CoAl in P213 by EAM (force field) -> volume 14.0 Å³/atom
SnCdCu2O4 in C2/m, +0.75% isotropic strain within the (001) plane by DFT (PBE) -> volume 14.6 Å³/atom
TiHfSr2O6 in P4/m by SevenNet-0 (machine-learned potential) -> volume 13.1 Å³/atom
Si7C in P-43m by PET-OMat-S (machine-learned potential) -> volume 17.5 Å³/atom
spinel Co2CuO4, +0.8% isotropic strain within the (001) plane by PET-OMat-S (machine-learned potential) -> volume 9.6 Å³/atom
MnCu3KS4 in P-43m, +1.5% isotropic strain within the (001) plane by MACE-MPA-0 (machine-learned potential) -> volume 21.4 Å³/atom
alpha-Si3N4, -0.75% isotropic strain within the (0001) plane by DFT (PBE) -> volume 10.6 Å³/atom [expt.: unstrained Si3N4 (P31c): volume = 10.49 Å³/atom (diffraction)]
AuCu3-type YIn3 in Pm-3m by DFT (PBEsol) -> volume 23.6 Å³/atom [expt.: volume = 24.33 Å³/atom (diffraction)]
AlGa5N6 in P3m1, -1.2% isotropic strain within the (10-10) plane by SevenNet-0 (machine-learned potential) -> volume 11.4 Å³/atom
Nb2LiNaO6 in R3, -2% uniaxial deformation along [0001] by PET-OMAD-S+D3(BJ) (machine-learned potential) -> volume 11.0 Å³/atom
NbZrPb2O6 in P4mm, +2.4% isotropic strain within the (001) plane by DFT (r2SCAN) -> volume 14.6 Å³/atom
MgCdTe2 in Pmn21 by DFT (PBE) -> volume 35.4 Å³/atom
Y3ScO6 in R3 by SevenNet-l3i5 (machine-learned potential) -> volume 14.1 Å³/atom
Co2GeSi in P2_1/m by DFT (PBEsol) -> volume 12.1 Å³/atom
NbRbF3 in Pm-3m by PBE+rVV10L (remark: doubtful: a missing or small moment may come from starting with too little spin, or none) -> volume 16.3 Å³/atom
L12 PtFe3 in Pm-3m by DFT (PBEsol) -> volume 12.3 Å³/atom [expt.: volume = 12.97 Å³/atom (diffraction)]
Hf5Ge3 in P6_3/mcm, -1.5% isotropic strain within the (10-10) plane by PET-OMat-S (machine-learned potential) -> volume 18.8 Å³/atom
LiAsSe2 in R-3m by PET-OMat-S (machine-learned potential) -> volume 20.8 Å³/atom [expt.: LiAsSe2 (Cc): volume = 21.74 Å³/atom (100 K, diffraction)]
Co2Pd2Fe3Mn in P4mm by PET-OMat-S (machine-learned potential) -> volume 12.9 Å³/atom
CsKClI in P4/mmm by DFT (PBEsol) -> volume 45.2 Å³/atom
α-GeTe in R3m by WC -> volume 27.0 Å³/atom [expt.: GeTe (Fm-3m): volume = 27.27 Å³/atom (diffraction)]
SiSe2 in Ibam, +1.5% biaxial strain in the (100) plane by r2SCAN+D3(BJ) -> volume 28.3 Å³/atom [expt.: unstrained SiSe2 (Ibam): volume = 28.28 Å³/atom (diffraction)]
NbBiBa2O6 in P4/mmm, at 6 gigapascals by WC -> volume 15.1 Å³/atom
CdPb2SeTe2 in I4mm by DFT (r2SCAN) -> volume 30.9 Å³/atom
SnLiKN2 in P-4m2, +0.5% isotropic strain within the (100) plane by DFT (PBEsol) -> volume 17.1 Å³/atom
Si4Ge3C in P-43m by DFT-LDA -> volume 17.5 Å³/atom
ZrPbO2Se in P4/mmm, at 5 gigapascals by PW91 -> volume 18.4 Å³/atom
ThCr2Si2-type Ni2BaAs2 by MACE-MPA-0 (machine-learned potential) -> volume 20.2 Å³/atom
Nb2TiWO8 in Pm by PET-OMat-S (machine-learned potential) -> volume 11.9 Å³/atom
Bi2Te3 in R-3m, -1.6% isotropic strain within the (0001) plane by DFT-LDA -> volume 32.7 Å³/atom [expt.: unstrained Bi2Te3 (R-3m): volume = 33.87 Å³/atom (diffraction)]
TaSbO5 in Cmmm, at 10 gigapascals by DFT (PBEsol) -> volume 17.3 Å³/atom
Ir by GFN1-xTB (tight binding) -> volume 15.2 Å³/atom [expt.: volume = 14.15 Å³/atom (diffraction)]